compound & space group & method & result & lab value \\
\hline
NiSi & C2/m, #12 & r2SCAN meta-GGA & unscreened plasma frequency 5.79 eV; Fermi-surface rms average of v$_F$ 7.32 ×10⁵ m/s; ρ·λ 10.9 ×10⁻¹⁶ Ω m²; ω$_p$,min 5.14 eV; largest principal value of ω$_p$ 6.68 eV; figure of merit ρλ along the optimal transport axis 8.40 ×10⁻¹⁶ Ω m² & NiSi (Pnma): plasma energy 3.8 eV (Drude fit to optical constants) \\
VRu & P2/m, #10 & r2SCAN meta-GGA & unscreened plasma frequency 3.17 eV; Fermi-surface rms average of v$_F$ 3.36 ×10⁵ m/s; ρ·λ 18.5 ×10⁻¹⁶ Ω m²; ω$_p$,min 2.50 eV; largest principal value of ω$_p$ 3.72 eV; figure of merit ρλ along the optimal transport axis 13.4 ×10⁻¹⁶ Ω m² & - \\
Sc$_4$Ru$_5$Al & P4/mmm, #123 & r2SCAN meta-GGA & unscreened plasma frequency 6.03 eV; Fermi-surface rms average of v$_F$ 5.13 ×10⁵ m/s; ρ·λ 8.36 ×10⁻¹⁶ Ω m²; ω$_p$,min 4.73 eV; largest principal value of ω$_p$ 6.58 eV; figure of merit ρλ along the optimal transport axis 7.16 ×10⁻¹⁶ Ω m² & - \\
Pr7SiBr12 & R-3 & r²SCAN+rVV10 & unscreened plasma frequency 1.22 eV; Fermi-surface rms average of v$_F$ 2.15 ×10⁵ m/s; ρ·λ 77.1 ×10⁻¹⁶ Ω m²; ω$_p$,min 1.17 eV; largest principal value of ω$_p$ 1.24 eV; figure of merit ρλ along the optimal transport axis 74.3 ×10⁻¹⁶ Ω m² & - \\
Y$_3$Pd$_3$Zn & Cmcm, #63 & r2SCAN meta-GGA & unscreened plasma frequency 3.12 eV; Fermi-surface rms average of v$_F$ 3.52 ×10⁵ m/s; ρ·λ 19.8 ×10⁻¹⁶ Ω m²; ω$_p$,min 1.94 eV; largest principal value of ω$_p$ 4.11 eV; figure of merit ρλ along the optimal transport axis 13.1 ×10⁻¹⁶ Ω m² & - \\
Sc$_5$NbGa$_6$ & C2/m, #12 & r2SCAN meta-GGA & unscreened plasma frequency 2.72 eV; Fermi-surface rms average of v$_F$ 2.95 ×10⁵ m/s; ρ·λ 23.3 ×10⁻¹⁶ Ω m²; ω$_p$,min 2.24 eV; largest principal value of ω$_p$ 2.96 eV; figure of merit ρλ along the optimal transport axis 19.8 ×10⁻¹⁶ Ω m² & - \\
Rh$_2$InAl & P4/mmm, #123 & r2SCAN meta-GGA & unscreened plasma frequency 5.39 eV; Fermi-surface rms average of v$_F$ 7.39 ×10⁵ m/s; ρ·λ 13.7 ×10⁻¹⁶ Ω m²; ω$_p$,min 5.06 eV; largest principal value of ω$_p$ 6.00 eV; figure of merit ρλ along the optimal transport axis 9.73 ×10⁻¹⁶ Ω m² & - \\
Ti$_2$PdZn$_3$ & Cmmm, #65 & r2SCAN meta-GGA & unscreened plasma frequency 3.25 eV; Fermi-surface rms average of v$_F$ 3.83 ×10⁵ m/s; ρ·λ 18.7 ×10⁻¹⁶ Ω m²; ω$_p$,min 2.52 eV; largest principal value of ω$_p$ 4.17 eV; figure of merit ρλ along the optimal transport axis 11.7 ×10⁻¹⁶ Ω m² & - \\
Zr$_2$SnC MAX phase & - & r2SCAN meta-GGA & unscreened plasma frequency 4.81 eV; Fermi-surface rms average of v$_F$ 6.47 ×10⁵ m/s; ρ·λ 15.0 ×10⁻¹⁶ Ω m²; ω$_p$,min 3.33 eV; largest principal value of ω$_p$ 5.40 eV; figure of merit ρλ along the optimal transport axis 12.4 ×10⁻¹⁶ Ω m² & - \\
Pd$_8$Ge$_2$As & Immm, #71 & r2SCAN meta-GGA & unscreened plasma frequency 3.55 eV; Fermi-surface rms average of v$_F$ 4.73 ×10⁵ m/s; ρ·λ 20.0 ×10⁻¹⁶ Ω m²; ω$_p$,min 3.25 eV; largest principal value of ω$_p$ 4.02 eV; figure of merit ρλ along the optimal transport axis 15.3 ×10⁻¹⁶ Ω m² & - \\
Sc$_2$Zn$_3$Al$_3$ & Amm2, #38 & r2SCAN meta-GGA & unscreened plasma frequency 4.50 eV; Fermi-surface rms average of v$_F$ 5.77 ×10⁵ m/s; ρ·λ 15.4 ×10⁻¹⁶ Ω m²; ω$_p$,min 4.16 eV; largest principal value of ω$_p$ 4.91 eV; figure of merit ρλ along the optimal transport axis 11.0 ×10⁻¹⁶ Ω m² & - \\
Nb$_2$Se$_3$ & C2/m, #12 & r²SCAN+rVV10 & unscreened plasma frequency 1.05 eV; Fermi-surface rms average of v$_F$ 2.52 ×10⁵ m/s; ρ·λ 126 ×10⁻¹⁶ Ω m²; ω$_p$,min 0.61 eV; largest principal value of ω$_p$ 1.31 eV; figure of merit ρλ along the optimal transport axis 86.7 ×10⁻¹⁶ Ω m² & - \\
Ca$_2$Ni$_7$AlP$_3$ & I-4m2, #119 & r2SCAN meta-GGA & unscreened plasma frequency 3.45 eV; Fermi-surface rms average of v$_F$ 3.62 ×10⁵ m/s; ρ·λ 15.7 ×10⁻¹⁶ Ω m²; ω$_p$,min 1.06 eV; largest principal value of ω$_p$ 4.16 eV; figure of merit ρλ along the optimal transport axis 10.9 ×10⁻¹⁶ Ω m² & - \\
Na3Mn4F12 & Im-3 & r²SCAN+U & unscreened plasma frequency 1.76 eV; Fermi-surface rms average of v$_F$ 2.97 ×10⁵ m/s; ρ·λ 48.0 ×10⁻¹⁶ Ω m²; spin polarization of the current 100 % & - \\
CaPdGa$_3$ & I4mm, #107 & r2SCAN meta-GGA & unscreened plasma frequency 6.16 eV; Fermi-surface rms average of v$_F$ 8.56 ×10⁵ m/s; ρ·λ 11.5 ×10⁻¹⁶ Ω m²; ω$_p$,min 5.97 eV; largest principal value of ω$_p$ 6.25 eV; figure of merit ρλ along the optimal transport axis 10.8 ×10⁻¹⁶ Ω m² & - \\
UFeAs2 & P4/nmm & r2SCAN meta-GGA & unscreened plasma frequency 2.08 eV; Fermi-surface rms average of v$_F$ 3.81 ×10⁵ m/s; ρ·λ 50.5 ×10⁻¹⁶ Ω m²; ω$_p$,min 0.56 eV; largest principal value of ω$_p$ 2.52 eV; figure of merit ρλ along the optimal transport axis 34.8 ×10⁻¹⁶ Ω m² & - \\
TiNb3Al2C2 & P3m1 & r2SCAN meta-GGA & unscreened plasma frequency 3.53 eV; Fermi-surface rms average of v$_F$ 4.17 ×10⁵ m/s; ρ·λ 19.0 ×10⁻¹⁶ Ω m²; ω$_p$,min 1.86 eV; largest principal value of ω$_p$ 4.11 eV; figure of merit ρλ along the optimal transport axis 14.6 ×10⁻¹⁶ Ω m² & - \\
CaNi2Ga2 & I4/mmm & r2SCAN meta-GGA & unscreened plasma frequency 4.80 eV; Fermi-surface rms average of v$_F$ 5.62 ×10⁵ m/s; ρ·λ 12.9 ×10⁻¹⁶ Ω m²; ω$_p$,min 4.76 eV; largest principal value of ω$_p$ 4.88 eV; figure of merit ρλ along the optimal transport axis 11.8 ×10⁻¹⁶ Ω m² & - \\
Ba$_2$Cd & I4/mmm, #139 & r²SCAN+rVV10 & unscreened plasma frequency 3.49 eV; Fermi-surface rms average of v$_F$ 4.47 ×10⁵ m/s; ρ·λ 19.0 ×10⁻¹⁶ Ω m²; ω$_p$,min 3.15 eV; largest principal value of ω$_p$ 3.65 eV; figure of merit ρλ along the optimal transport axis 17.3 ×10⁻¹⁶ Ω m² & - \\
Mn$_2$Rh$_3$In & Cmmm, #65 & r2SCAN meta-GGA & unscreened plasma frequency 3.75 eV; Fermi-surface rms average of v$_F$ 4.37 ×10⁵ m/s; ρ·λ 16.4 ×10⁻¹⁶ Ω m²; ω$_p$,min 2.06 eV; largest principal value of ω$_p$ 4.66 eV; figure of merit ρλ along the optimal transport axis 10.3 ×10⁻¹⁶ Ω m² & - \\
RhPt3 & Pm-3m & r2SCAN meta-GGA & unscreened plasma frequency 7.61 eV; Fermi-surface rms average of v$_F$ 4.90 ×10⁵ m/s; ρ·λ 4.81 ×10⁻¹⁶ Ω m²; spin polarization of the current -7 % & - \\
BaCaPt$_2$Zn$_2$ & P-3m1, #164 & r2SCAN meta-GGA & unscreened plasma frequency 4.27 eV; Fermi-surface rms average of v$_F$ 7.26 ×10⁵ m/s; ρ·λ 20.6 ×10⁻¹⁶ Ω m²; ω$_p$,min 2.12 eV; largest principal value of ω$_p$ 5.01 eV; figure of merit ρλ along the optimal transport axis 15.5 ×10⁻¹⁶ Ω m² & - \\
YSc$_2$Se$_4$ & P2/m, #10 & r2SCAN meta-GGA & unscreened plasma frequency 3.35 eV; Fermi-surface rms average of v$_F$ 6.01 ×10⁵ m/s; ρ·λ 26.8 ×10⁻¹⁶ Ω m²; ω$_p$,min 2.93 eV; largest principal value of ω$_p$ 3.62 eV; figure of merit ρλ along the optimal transport axis 24.2 ×10⁻¹⁶ Ω m² & - \\
Fe2PdPt6 & C2/m & r2SCAN meta-GGA & unscreened plasma frequency 3.95 eV; Fermi-surface rms average of v$_F$ 3.53 ×10⁵ m/s; ρ·λ 13.8 ×10⁻¹⁶ Ω m²; ω$_p$,min 3.70 eV; largest principal value of ω$_p$ 4.27 eV; figure of merit ρλ along the optimal transport axis 12.6 ×10⁻¹⁶ Ω m² & - \\
BaAuIn5 & P4/mmm & r2SCAN meta-GGA & unscreened plasma frequency 5.22 eV; Fermi-surface rms average of v$_F$ 8.10 ×10⁵ m/s; ρ·λ 15.8 ×10⁻¹⁶ Ω m²; ω$_p$,min 4.66 eV; largest principal value of ω$_p$ 5.48 eV; figure of merit ρλ along the optimal transport axis 14.6 ×10⁻¹⁶ Ω m² & - \\
V$_2$MoF$_8$ & C2/m, #12 & r²SCAN+U & unscreened plasma frequency 0.40 eV; Fermi-surface rms average of v$_F$ 0.34 ×10⁵ m/s; ρ·λ 107 ×10⁻¹⁶ Ω m²; ω$_p$,min 0.01 eV; largest principal value of ω$_p$ 0.54 eV; figure of merit ρλ along the optimal transport axis 63.8 ×10⁻¹⁶ Ω m² & - \\
Ta$_4$CoRh & P4/mcc, #124 & r2SCAN meta-GGA & unscreened plasma frequency 3.01 eV; Fermi-surface rms average of v$_F$ 2.96 ×10⁵ m/s; ρ·λ 16.9 ×10⁻¹⁶ Ω m²; ω$_p$,min 2.80 eV; largest principal value of ω$_p$ 3.38 eV; figure of merit ρλ along the optimal transport axis 13.5 ×10⁻¹⁶ Ω m² & - \\
ZrVFe$_4$ & F-43m, #216 & r2SCAN meta-GGA & unscreened plasma frequency 3.51 eV; Fermi-surface rms average of v$_F$ 2.48 ×10⁵ m/s; ρ·λ 11.7 ×10⁻¹⁶ Ω m²; spin polarization of the current 48 % & - \\
ZrTa$_3$Nb$_4$ & P4/mmm, #123 & r2SCAN meta-GGA & unscreened plasma frequency 7.20 eV; Fermi-surface rms average of v$_F$ 4.92 ×10⁵ m/s; ρ·λ 4.99 ×10⁻¹⁶ Ω m²; ω$_p$,min 7.05 eV; largest principal value of ω$_p$ 7.28 eV; figure of merit ρλ along the optimal transport axis 4.92 ×10⁻¹⁶ Ω m² & - \\
Ag$_2$Sn$_3$Se$_8$ & C2/m, #12 & r²SCAN+rVV10 & unscreened plasma frequency 1.51 eV; Fermi-surface rms average of v$_F$ 2.76 ×10⁵ m/s; ρ·λ 61.6 ×10⁻¹⁶ Ω m²; ω$_p$,min 0.47 eV; largest principal value of ω$_p$ 1.96 eV; figure of merit ρλ along the optimal transport axis 37.6 ×10⁻¹⁶ Ω m² & - \\
Ba$_6$Bi$_2$ON & Fm-3m, #225 & r²SCAN+rVV10 & unscreened plasma frequency 2.55 eV; Fermi-surface rms average of v$_F$ 4.83 ×10⁵ m/s; ρ·λ 37.0 ×10⁻¹⁶ Ω m² & - \\
SrYBi$_2$ & R-3m, #166 & r²SCAN+rVV10 & unscreened plasma frequency 3.16 eV; Fermi-surface rms average of v$_F$ 4.75 ×10⁵ m/s; ρ·λ 25.4 ×10⁻¹⁶ Ω m²; ω$_p$,min 2.46 eV; largest principal value of ω$_p$ 3.46 eV; figure of merit ρλ along the optimal transport axis 21.0 ×10⁻¹⁶ Ω m² & - \\